Computed values

ordered AlP$_{0.25}$As$_{0.75}$ in R3m
functional: LC-ωPBE
calculated min. direct gap: 7.914 eV

HgPbS$_{2}$ in P$\bar{4}$m2, at a pressure of 2 GPa
functional: GLLB-SC
calculated min. direct gap: 1.783 eV

ScInGaN$_{3}$ in P3m1
functional: QSGW
calculated min. direct gap: 3.146 eV

Cs$_{2}$NaIrF$_{6}$ in Fm$\bar{3}$m
functional: DFT-r2SCAN
calculated min. direct gap: 2.743 eV

Cs$_{2}$P$_{2}$SO$_{5}$ in Imm2, (001)-plane biaxial strain: -2%
functional: DFT-HSE06
calculated min. direct gap: 5.576 eV

InAl$_{2}$BP$_{4}$ in R3m
functional: vdW-DF3-opt2
calculated min. direct gap: 0.290 eV

ordered BeSe$_{0.25}$Te$_{0.75}$ in P$\bar{4}$m2, at a pressure of 6 GPa
functional: M06
calculated min. direct gap: 3.332 eV

RbBrF in I4/mmm
functional: DFT-r2SCAN
calculated min. direct gap: 2.679 eV

ordered Mg$_{0.5}$Zn$_{0.5}$S$_{0.875}$Se$_{0.125}$ in P3m1
functional: DFT-HSE06
calculated min. direct gap: 3.162 eV

BiInO3 in Pna21, +1.5% biaxial strain in the (010) plane, other dimensions held
functional: DFT (LDA)
calculated min. direct gap: 2.897 eV

PN in P1
functional: r²SCANh
calculated min. direct gap: 2.949 eV

LiHS in Ama2
functional: r²SCAN+D4
calculated min. direct gap: 3.932 eV

BaPbSO6 in P312, on the lattice of RaPbSO6
functional: DFT-HSE06
calculated min. direct gap: 3.105 eV

BaO$_{2}$ in Cmcm
functional: DFT-PBEsol
calculated min. direct gap: 2.816 eV

NaCuS in P4/nmm
functional: r²SCAN+D3(BJ)
calculated min. direct gap: 0.807 eV

K$_{3}$LuTa$_{2}$O$_{8}$ in P$\bar{3}$m1, lattice fixed to that of K$_{3}$LuV$_{2}$O$_{8}$
functional: DD-r²SCANH
calculated min. direct gap: 7.758 eV

Al$_{3}$NPAs in Imm2, uniaxially strained by +1% along [010], zero transverse strain
functional: DFT-r2SCAN
calculated min. direct gap: 0.847 eV

ordered Mg$_{0.5}$Zn$_{0.5}$S$_{0.75}$Te$_{0.25}$ in R3m
functional: SOGGA
calculated min. direct gap: 0.167 eV

GaAlN2 in P3m1, at 9 GPa
functional: HSE06@PBE
calculated min. direct gap: 4.588 eV

Ca$_{2}$MgTe$_{2}$S in Immm
functional: DD-r²SCANH
calculated min. direct gap: 3.350 eV

LiAlSe2 in I-42d, on the lattice of LiAlS2
functional: mBJ
calculated min. direct gap: 3.606 eV
experimental value: unstrained LiAlSe2 (Pna21): band gap = 3.6 eV (powder, optical band gap)

Cs$_{5}$AuO$_{2}$Te in P4/mmm
functional: RS-DDH
calculated min. direct gap: 3.231 eV

BeCdSn$_{2}$SbAs$_{3}$ in Cm
functional: DFT-HSE06
remark: doubtful: the gap is so narrow that the bands may be crossed or inverted
calculated min. direct gap: 0.352 eV

Li$_{6}$AsO$_{5}$I in F$\bar{4}$3m
functional: DFT-HSE06
calculated min. direct gap: 5.422 eV
m$_{h}$* (harmonic average over directions): 2.544 m0

In$_{2}$Ga$_{4}$PAs$_{5}$ in Pmm2
functional: DFT-r2SCAN
calculated min. direct gap: 0.690 eV

Ag$_{3}$SO$_{4}$F in P$\bar{4}$3m, lattice fixed to that of Ag$_{3}$SeO$_{4}$F
functional: HISS
calculated min. direct gap: 4.738 eV

MgHgTe2 in P-4m2, -0.5% biaxial strain in the (001) plane
functional: B3LYP+SOC
calculated min. direct gap: 1.232 eV
elastic strain energy: 0.228 meV/atom
⟨σ$_{∥}$⟩ (tension positive): -0.206 GPa

Ca$_{3}$STe$_{2}$ in I4/mmm, lattice fixed to that of Sr$_{3}$STe$_{2}$
functional: DFT-HSE06
calculated min. direct gap: 2.916 eV

Sr$_{3}$Ca$_{3}$GeO$_{8}$ in C2/m, (001)-plane biaxial strain: +1.5%
functional: DFT-PBEsol
calculated min. direct gap: 2.151 eV

InGaPAs in Pmm2
functional: M06-SX
calculated min. direct gap: 1.280 eV

BeS in P42/mnm, +1% uniaxial strain along [001], other dimensions held
functional: TASK
calculated min. direct gap: 5.204 eV

Sr$_{6}$SSe$_{3}$Te$_{2}$ in C2/m
functional: DFT-HSE06
calculated min. direct gap: 2.808 eV
m$_{h}$* (harmonic average over directions): 0.442 m0